Calculated properties

| Formula | Space group | System | Method | Remark | Highest-frequency Γ mode without LO–TO splitting [cm-1] | experiment |
|---|---|---|---|---|---|---|
| Pb3Sc4O9 | R-3 | on the lattice of Ba3Sc4O9 | MACE-MPA-0 (machine-learned potential) | without LO-TO splitting | 643 | - |
| intermetallic AgMgBi | F$\bar{4}$3m, no. 216 | P = 3 GPa | PBEsol | without LO-TO splitting | 181 | - |
| La2Pd2GeAs | P-6m2 | at 2 GPa | PBEsol | without LO-TO splitting | 222 | - |
| Re$_3$Si$_4$ (rhenium silicide) | I4/mmm, no. 139 | - | PET-MAD-S 1.6 (machine-learned potential) | without LO-TO splitting | 420 | - |
| AsGa$_4$N$_3$ | P3m1, no. 156 | +3% [1$\bar{1}$00] uniaxial strain | PBEsol | without LO-TO splitting | 625 | - |
| Ba2LaRuO6 | No. 148 | uniaxial [11-20] strain of +2% | PET-OMat-S (machine-learned potential) | not the ground state; without LO-TO splitting | 696 | - |
| intermetallic NbV$_5$Sn$_2$ | P$\bar{4}$m2, no. 115 | - | PBEsol | without LO-TO splitting | 253 | - |
| Ba$_2$CuO$_6$Se | Fm$\bar{3}$m, no. 225 | - | r2SCAN | without LO-TO splitting | 566 | - |
| intermetallic SrHgSn | P6$_3$mc, no. 186 | - | PBEsol | without LO-TO splitting | 139 | - |
| β-cristobalite AlO$_4$P | F$\bar{4}$3m, no. 216 | - | PBEsol | without LO-TO splitting | 1167 | - |
| CoIrGe2 | Pmn21 | +1% uniaxial strain along [010] | PET-MAD-S 1.6 (machine-learned potential) | without LO-TO splitting | 287 | - |
| BaAs (barium arsenide) | P$\bar{6}$2m, no. 189 | - | PBEsol | without LO-TO splitting | 245 | - |
| PbCd3S2Te2 | P3m1 | on the lattice of HgCd3S2Te2 | r2SCAN | without LO-TO splitting | 278 | - |
| rocksalt InSe | - | (001) biaxial strain, ε$_∥$ = +2.25%, ε$_⊥$ = 0 | r2SCAN | without LO-TO splitting | 96 | unstrained InSe (γ (3R), R3m): highest zone-centre phonon = 225 cm⁻¹ (single crystal, A1 nonpolar mode, Raman scattering) |
| intermetallic HfGaAl$_2$ | P4/mmm, no. 123 | - | SG4 | without LO-TO splitting | 314 | - |
| intermetallic W$_2$Re | Cmmm, no. 65 | - | HSE06 | without LO-TO splitting | 211 | - |
| KBaHgSb (potassium barium mercury antimonide) | F$\bar{4}$3m, no. 216 | - | PET-MAD-S 1.6+D3(BJ) (machine-learned potential) | without LO-TO splitting | 127 | - |
| Se$_2$Si | I$\bar{4}$2d, no. 122 | P = 3 GPa | PBEsol | without LO-TO splitting | 453 | Se2Si (bulk chain structure of edge-sharing tetrahedra, Ibam) at ambient pressure: highest zone-centre phonon = 515 cm⁻¹ (Raman) |
| BCl$_3$ | P6$_3$/m, no. 176 | P = 2 GPa | PET-OMat-S+D3(BJ) (machine-learned potential) | without LO-TO splitting | 924 | - |
| HfS$_3$Se$_5$Sn$_3$ | P3m1, no. 156 | - | rVV10 | without LO-TO splitting | 297 | - |
| Fr$_2$ZnF$_5$ (francium zinc fluoride) | P4/mmm, no. 123 | -2% [110] uniaxial strain | HSE06 | without LO-TO splitting | 475 | - |
| Fr$_2$TlInBr$_6$ (francium thallium indium bromide) | Fm$\bar{3}$m, no. 225 | - | r2SCAN | without LO-TO splitting | 171 | - |
| TaP (tantalum phosphide) | Pnma, no. 62 | - | PET-OMAD-S (machine-learned potential) | without LO-TO splitting | 395 | TaP (non-centrosymmetric body-centred tetragonal (NbAs type), I41md): highest zone-centre phonon = 410.9 cm⁻¹ (single crystal, 300 K, polarized micro-Raman) |
| intermetallic TiNiCuAl | F$\bar{4}$3m, no. 216 | -1% biaxial strain parallel to (001) | HSE06 | without LO-TO splitting | 319 | - |